{"compound": "AuInSe2", "space_group": "P3m1, no. 156", "method": "r²SCAN", "remark": "doubtful", "avg. Fermi velocity vF [10⁵ m/s]": 3.666}
{"compound": "ScGe2SbTe5", "space_group": "P3m1, no. 156", "system": "uniaxial [11-20] strain of +0.5%", "method": "rev-vdW-DF2", "hole effective mass (harmonic mean over directions) [m_e]": 0.130, "energy relative to the unstrained structure [meV per atom]": 0.125, "uniaxial normal stress (compression negative) [GPa]": 0.295}
{"compound": "β′-AgZn", "space_group": "Pm-3m, no. 221", "system": "uniaxial [111] strain of +1%", "method": "r²SCAN", "atomic volume [Å³/atom]": 15.6, "experiment": "unstrained AgZn (Pm-3m): volume = 15.72 Å³/atom (diffraction)"}
{"compound": "TiSiO4", "space_group": "F-43m, no. 216", "method": "GGA-PBE", "electron band mass [m_e]": 3.86}
{"compound": "stishovite (SiO2)", "space_group": "P4_2/mnm, no. 136", "method": "DFT-LDA", "atomic volume [Å³/atom]": 7.6, "experiment": "volume = 7.77 Å³/atom (300 K, diffraction)"}
{"compound": "Y2ScGaN4", "space_group": "R-3m", "method": "vdW-DF-cx", "remark": "doubtful: it includes the strain energy of another functional's geometry", "heat of formation [eV atom⁻¹]": -1.50}
{"compound": "Li2TaNbO6", "space_group": "R3, no. 146", "system": "sheared by +1.12% between the [11-20] and [0001] axes", "method": "GGA-PBEsol", "mean nearest-neighbor separation [Å]": 1.928, "smallest first-neighbour distance of niobium [Å]": 1.892, "maximum distance from Nb to its first-shell neighbors [Å]": 2.101}
{"compound": "La2LuAlO6", "space_group": "C2/m, no. 12", "system": "uniaxial [001] strain of +1.6%", "method": "TPSS", "electron band mass [m_e]": 1.04}
{"compound": "Li2Ni2CS", "space_group": "P4mm", "method": "PW91", "electronic density of states near the Fermi level (within about 0.2 eV) [states/eV per atom]": 0.408}
{"compound": "Sn4C3Ge", "space_group": "P3m1", "method": "SevenNet-l3i5 (machine-learned potential)", "remark": "doubtful: it includes the strain energy of another functional's geometry", "heat of formation [eV atom⁻¹]": 0.74}
{"compound": "Na2TeO3", "space_group": "Pma2, no. 28", "system": "uniaxial [100] strain of +0.75%", "method": "GGA-PBEsol", "atomic volume [Å³/atom]": 15.8, "experiment": "unstrained Na2TeO3 (P21/c): volume = 14.67 Å³/atom (diffraction)"}
{"compound": "Sr2ZrHfO6", "space_group": "I4/m", "method": "GGA-PBEsol", "electron band mass [m_e]": 0.66}
{"compound": "RuAl2", "space_group": "Fddd, no. 70", "method": "AM05", "remark": "without LO-TO splitting", "highest optical phonon frequency at Γ [1/cm]": 475}
{"compound": "ordered W0.5Mo0.5Se2", "space_group": "P-6m2, no. 187", "method": "HSE06@PBE", "calculated band-gap energy [eV]": 1.32, "experiment": "W0.5Mo0.5Se2 (monolayer, P63/mmc): optical gap = 1.65 eV (monolayer, 12 K, photoluminescence)"}
{"compound": "hexagonal BaZrSe3", "system": "under 3 GPa", "method": "MACE-MPA-0 (machine-learned potential)", "lowest zone-centre optic mode frequency (negative when imaginary) [1/cm]": -36.57}
{"compound": "Mn3Fe3Sn2", "space_group": "P-6m2, no. 187", "method": "GGA-PBEsol", "heat of formation [eV atom⁻¹]": 0.06}
{"compound": "NaMgF3", "space_group": "Pnma, no. 62", "method": "SevenNet-l3i5 (machine-learned potential)", "heat of formation [eV atom⁻¹]": -3.28, "experiment": "formation enthalpy = -1716 kJ/mol (298 K)"}
{"compound": "Li4Co3OF8", "space_group": "Cm, no. 8", "system": "(100) plane strained biaxially by +1%", "method": "r²SCAN", "calculated band-gap energy [eV]": 1.34}
{"compound": "GaAlO3", "space_group": "Cm, no. 8", "method": "PBE0@PBE", "calculated smallest valence-to-conduction band gap at the same k-point [eV]": 5.553, "experiment": "GaAlO3 (alloy, R-3c): band gap = 6.45 eV (film, XPS energy-loss onset)"}
{"compound": "SiP2O7", "space_group": "P6_3/m, no. 176", "method": "GGA-PBE", "εs": 6.2}
{"compound": "KNbO3", "space_group": "P4mm", "system": "-0.8% biaxial strain in the (001) plane", "method": "PET-OMat-S (machine-learned potential)", "atomic volume [Å³/atom]": 13.8, "experiment": "unstrained KNbO3 (P4mm): volume = 12.98 Å³/atom (diffraction)"}
{"compound": "chalcopyrite LiInSe2", "method": "GGA-PBEsol", "heat of formation [eV atom⁻¹]": -0.87}
{"compound": "ordered Si0.5Ge0.25Sn0.25", "space_group": "P3m1, no. 156", "system": "uniaxial [11-20] strain of -0.8%", "method": "GFN1-xTB (tight binding)", "energy relative to the unstrained structure [meV per atom]": 0.420, "uniaxial normal stress (compression negative) [GPa]": -0.609}
{"compound": "Al2SiO5", "space_group": "Cmcm, no. 63", "method": "r2SCAN+D3(BJ)", "calculated smallest valence-to-conduction band gap at the same k-point [eV]": 6.590, "experiment": "Al2SiO5 (Pnma): band gap = 9.1 eV (single crystal, XPS valence edge plus core-level electron energy loss onset)"}